Simulation summary

Q: What does HSE06 give for Na2Te (Pnma)?
A: The calculated minimum direct band gap is 2.351 eV.

Task: estimate the PBE result for SiGeO4 (P21212).
Answer: calculated minimum direct band gap 2.954 eV

As measured, CdSe (P63mc) has a band gap of 1.73 eV (bulk).
Q: What does GW (G0W0@PBE) give for wurtzite CdSe?
A: The calculated minimum direct band gap is 1.132 eV.

Task: estimate the PBE0 result for GaBAs2 (P-4m2, #115) (pressure: 4 GPa).
Answer: calculated minimum direct band gap 1.988 eV

Task: estimate the PBEsol result for ZrHfSiO6 (P2, #3) (pressure: 2 GPa).
Answer: calculated minimum direct band gap 4.903 eV

Task: estimate the TPSS result for HfSiO4 (Cmmm).
Answer: calculated minimum direct band gap 2.120 eV

As measured, Si3N4 (Fd-3m) has a band gap of 5.05 eV (γ, spinel, direct).
Task: estimate the PBE+D3 result for γ-Si3N4 (Fd-3m, #227).
Answer: calculated minimum direct band gap 3.385 eV

As measured, InP (P63mc) has a band gap of 1.42 eV (nanostructure, 300 K, photoluminescence).
Q: What does GW (G0W0@PBE) give for wurtzite InP (P63mc) (+1% uniaxial strain along [0001])?
A: The calculated minimum direct band gap is 1.052 eV.